According to PET-MAD-S 1.6 (machine-learned potential), NbMoN2 (Pnnm) has a B<sub>0</sub> of 295 GPa.
According to DFT-PBEsol, AlAs<sub>2</sub>B<sub>5</sub>P<sub>4</sub> (P3m1) has a B<sub>0</sub> of 132 GPa.
According to DFT-PBEsol, HIN<sub>2</sub>Sr<sub>4</sub> (R-3m) has a B<sub>0</sub> of 45 GPa.
According to DFT-PBEsol, In4AlP5 (Imm2) has a B<sub>0</sub> of 70 GPa.
At the DFT-PBEsol level, Al<sub>4</sub>GaIn<sub>3</sub>La<sub>2</sub> (Amm2) shows a B<sub>0</sub> of 67 GPa.
According to PET-OMat-S (machine-learned potential), HgIn2Se2Te2 (C2) has a B<sub>0</sub> of 23 GPa.
At the Stillinger-Weber (force field) level, Cd<sub>2</sub>HgSe<sub>4</sub>Zn (Pmm2) shows a B<sub>0</sub> of 56 GPa.
At the DFT-PBEsol level, In4PN2Sb (P-4m2) shows a B<sub>0</sub> of 78 GPa.
At the DFT-PBEsol level, Mg<sub>2</sub>STe (I-42d) shows a B<sub>0</sub> of 46 GPa.
At the DFT-HSE06 level, NbNi<sub>4</sub> (I4/m) shows a B<sub>0</sub> of 222 GPa.
According to DFT (LDA), GeS<sub>4</sub>Sn (I-4) (remark: doubtful: it relaxed to a cell whose proportions differ from the given one's by over 8%) has a B<sub>0</sub> of 25 GPa.
At the DFT-HSE06 level, Al<sub>4</sub>AuGa<sub>2</sub>La (P4/mmm) shows a B<sub>0</sub> of 89 GPa.
At the PET-OMAD-S (machine-learned potential) level, Mn3Ni (Pm-3m) shows a B<sub>0</sub> of 283 GPa.
According to MACE-MPA-0 (machine-learned potential), TiPt6Pd (P4/mmm) has a B<sub>0</sub> of 238 GPa.
At the DFT-PBEsol level, Ge<sub>2</sub>HfN<sub>2</sub>Zr<sub>3</sub> (P3m1) shows a B<sub>0</sub> of 171 GPa.
According to DFT-PBEsol, Ag<sub>2</sub>As<sub>2</sub>BrH<sub>6</sub>I (Pm) has a B<sub>0</sub> of 9 GPa.
At the DFT-PBEsol level, CaKP (P4/nmm) shows a B<sub>0</sub> of 34 GPa.
At the DFT-PBEsol level, Al5PSb4 (R3m) shows a B<sub>0</sub> of 58 GPa.
At the DFT-HSE06 level, BaBiCaGe (Pmmm) shows a B<sub>0</sub> of 35 GPa.
According to DFT-PBEsol, Co<sub>3</sub>Fe<sub>2</sub>MnSi<sub>6</sub> (C2/m) has a B<sub>0</sub> of 243 GPa.
At the DFT-PBEsol level, N<sub>3</sub>Sc<sub>2</sub>Y (Pmmn) shows a B<sub>0</sub> of 195 GPa.
According to PET-OMAD-S (machine-learned potential), K<sub>3</sub>S<sub>2</sub>Se<sub>2</sub>Ta (Fmm2) has a B<sub>0</sub> of 17 GPa.
According to DFT-PBEsol, NiAs-type MgSe has a B<sub>0</sub> of 65 GPa. As measured, MgSe (Fm-3m) has a bulk modulus of 62.8 GPa (powder, energy-dispersive X-ray diffraction under pressure).
At the DFT-PBEsol level, NiTaZn (P6<sub>3</sub>/mmc) shows a B<sub>0</sub> of 199 GPa.
According to DFT-PBEsol, Ag<sub>2</sub>Cd<sub>2</sub>Cl<sub>3</sub>I<sub>3</sub> (Cm) has a B<sub>0</sub> of 22 GPa.
According to DFT-PBEsol, AgPd<sub>2</sub>W (P4/mmm) has a B<sub>0</sub> of 198 GPa.
At the Stillinger-Weber (force field) level, Cd<sub>2</sub>S<sub>2</sub>TeZn (I-4m2) shows a B<sub>0</sub> of 63 GPa.
According to PET-MAD-S 1.6 (machine-learned potential), K<sub>3</sub>Rb<sub>5</sub>S<sub>4</sub> (Pm) has a B<sub>0</sub> of 18 GPa.
At the DFT-PBEsol level, Ba<sub>4</sub>GeO<sub>12</sub>Si<sub>3</sub> (P1) shows a B<sub>0</sub> of 59 GPa.
According to DFT-PBEsol, LaCu4In2 (I4/mmm) (remark: doubtful: the cell is unstable against strain in DFT) has a B<sub>0</sub> of 97 GPa.
At the MACE-MPA-0 (machine-learned potential) level, ZrWAlC (P-3m1) shows a B<sub>0</sub> of 137 GPa.
At the PET-OMAD-S (machine-learned potential) level, CsKLi<sub>2</sub>Te<sub>4</sub>Zr (P2) shows a B<sub>0</sub> of 13 GPa.